DFT results

[the study of a defect in DD-RSH-CAM (with r2SCAN's lattice and size correction)] wolframite-type TaScO4 [P2/c, monoclinic], point defect v_{O}: defect acceptor level above the VBM (DD-RSH-CAM) = 5.97 eV, DD-RSH-CAM energy separation between the deepest defect level and the nearer of the VBM and CBM = 2.54 eV
[HSE06+D3] BiAsSe3 [R3m]: V/N = 24.3 Å3/atom
[r2SCAN+rVV10] WLa6O12 [R-3, rhombohedral]: magnetization M = 0.00 μB/atom
[DFT-HSE06] Sr5Ta4O15 [P-3m1]: theoretical bandgap = 4.45 eV [measured: band gap 4.75 eV (powder)]